YInO3 (Pnma), neutral O vacancy, O-rich by HSE06 hybrid DFT → defect formation enthalpy ΔH_f 4.40 eV
Ga2ZrSe4 (No. 187) by HSE06 hybrid DFT → E_form -0.92 eV/atom
In12Sn5Te12 (No. 217) by r2SCAN+rVV10 → E_form -0.34 eV/atom
CaTe (P63/mmc) by r2SCAN+rVV10 → V/N 32.1 Å³ per atom [experimental value: CaTe (Fm-3m): volume = 31.93 Å³/atom (diffraction)]
pyrite-type PtSb2 (Pa-3), (211) surface by r2SCAN+rVV10 → γ_surf 1.35 J m⁻²
La2Ag2Sn3 (No. 63) by r2SCAN meta-GGA → G 39 GPa, E-modulus 98 GPa
MoO3 (molybdic anhydride) (No. 176) by r2SCANh → E_form -1.99 eV/atom [experimental value: MoO3 (orthorhombic, Pnma): formation enthalpy = -745 kJ/mol, or -1.93 eV/atom (298 K)]
Ba3BiAs3 (P213) by r2SCAN+rVV10 → theoretical density 5.86 g/cm^3, signed distance to the hull of all other phases (positive above) 21 meV atom⁻¹, E_coh 3.77 eV/atom
LiNbO3-type zinc metatitanate (No. 161), ion: H, by: interstitial, directions: 3 by r2SCAN (on a learned potential's structures, which DFT didn't relax again where its forces were small, with any size correction from that potential's own relaxations) → activation barrier for interstitial hydrogen migration in three dimensions 0.66 eV
Rb4Hf2ZrSn2O12 (No. 164) by r2SCAN meta-GGA → theoretical density 6.62 g/cm^3, signed distance to the hull of all other phases (positive above) 59 meV atom⁻¹
Ag15Ge2P15N32 (No. 1) by r2SCANh → theoretical energy band gap 2.58 eV
K2Sc12Ge3P2S10 (No. 12) by r2SCAN meta-GGA → theoretical density 3.25 g/cm^3, signed distance to the hull of all other phases (positive above) 24 meV atom⁻¹, E_coh 5.19 eV/atom, density of states at the Fermi level 0.11 per eV per atom
CsHf8Ta8C8P4Se8 (No. 187) by r2SCAN meta-GGA → bulk modulus B_0 59 GPa
CeS2 (P21/c) by r2SCAN meta-GGA (remark: the magnetic order is undecided) → maximum atomic magnetic moment μ_max 0.97 Bohr magnetons, saturation magnetic polarisation J_s 0.17 T, magnitude of the spin polarisation of the Fermi-level density of states 97 %, energy advantage of parallel spin alignment over the best alternative arrangement 0.3 meV per magnetic atom
Mg3Si2O5(OH)4 (No. 157) by r2SCAN meta-GGA → magnetic moment 0.00 μB/atom
Ac2Ti3O9 (No. 164) by HSE06 hybrid DFT → theoretical minimum direct band gap 3.46 eV
Mg3As2 (trimagnesium diarsenide) (No. 12) by r2SCAN+rVV10 → E_form -0.75 eV/atom [experimental value: Mg3As2 (phase not stated): formation enthalpy = -440 kJ/mol (298 K, Knudsen effusion mass spectrometry)]
Nd2Te3O12 (P-3m1) by r2SCAN meta-GGA → bulk modulus B_0 114 GPa
IrPd2Sb3 (Pnma), (012) surface by r2SCAN meta-GGA → γ_surf 0.88 J m⁻²
Ti3B2O (No. 65) by r2SCAN meta-GGA → V/N 10.2 Å³ per atom
Ce6NbO12 (No. 148) by r2SCAN meta-GGA → weighted surface energy of the Wulff shape 0.79 J m⁻², Wulff area ratio A_{hkl}/A_total for the dominant form 72 %, flatness of the equilibrium crystal shape 1.01, Wulff shape elongation 1, sphericity of the equilibrium crystal shape 0.85, formation energy at a particle size of 5 nm -3.534 eV/atom
pyrochlore Lu2Mn2O7 by r2SCAN+U → maximum atomic magnetic moment μ_max 2.69 Bohr magnetons, saturation magnetic polarisation J_s 0.59 T, energy advantage of parallel spin alignment over the best alternative arrangement 5 meV per magnetic atom [experimental value: saturation moment per atom = 0.4727 μB (powder, 5 K, magnetization versus field)]
CaY2O4 (No. 63) by DFT (PBEsol) → V/N 13.8 Å³ per atom
HfZrI8 (P2) by HSE06 hybrid DFT → theoretical minimum direct band gap 2.92 eV, theoretical energy gap including spin-orbit interaction 2.57 eV